{"compound": "WSSe", "system": "two-dimensional crystal, -2.4% biaxial strain in its plane", "method": "PBE", "remark": "without LO-TO splitting", "highest zone-center phonon [cm⁻¹]": 421}
{"compound": "alpha-Ti", "method": "PBEsol", "remark": "without LO-TO splitting", "highest zone-center phonon [cm⁻¹]": 196}
{"compound": "Sc2InN3", "space_group": "I4/mmm", "system": "-2.25% uniaxial strain along [001], other dimensions held", "method": "SevenNet-0 (machine-learned potential)", "remark": "without LO-TO splitting", "highest zone-center phonon [cm⁻¹]": 559}
{"compound": "Ge5S2Se3", "space_group": "C2/m", "method": "MACE-MPA-0 (machine-learned potential)", "remark": "without LO-TO splitting", "highest zone-center phonon [cm⁻¹]": 194}
{"compound": "Li2AgF3", "space_group": "P63/mcm", "method": "PBE", "remark": "without LO-TO splitting", "highest zone-center phonon [cm⁻¹]": 489}
{"compound": "HfN", "space_group": "P63/mmc", "method": "PET-MAD-S 1.6 (machine-learned potential)", "remark": "without LO-TO splitting", "highest zone-center phonon [cm⁻¹]": 631}
{"compound": "glaserite-type K3NaCr2O8", "system": "at 1.5 GPa", "method": "PBE", "remark": "without LO-TO splitting", "highest zone-center phonon [cm⁻¹]": 968, "experimental value": "K3NaCr2O8 (P-3m1) at ambient pressure: highest zone-centre phonon = 943.5 cm⁻¹ (powder, 297 K, infrared absorption)"}
{"compound": "rock-salt PbSe", "method": "LDA", "remark": "without LO-TO splitting", "highest zone-center phonon [cm⁻¹]": 50, "experimental value": "zone-centre TO phonon = 5.5 meV (rock-salt)"}
{"compound": "Si3Ge5", "space_group": "P-43m", "system": "-1% biaxial strain in the (001) plane", "method": "PBE", "remark": "without LO-TO splitting", "highest zone-center phonon [cm⁻¹]": 399}
{"compound": "PdPtZn2", "space_group": "P4/mmm", "method": "SevenNet-0 (machine-learned potential)", "remark": "without LO-TO splitting", "highest zone-center phonon [cm⁻¹]": 178}
{"compound": "La3TiO6", "space_group": "P3m1", "method": "SevenNet-l3i5 (machine-learned potential)", "remark": "without LO-TO splitting", "highest zone-center phonon [cm⁻¹]": 547}
{"compound": "dhcp Al", "space_group": "P63/mmc", "system": "+1% biaxial strain in the (0001) plane", "method": "PBEsol", "remark": "without LO-TO splitting", "highest zone-center phonon [cm⁻¹]": 321}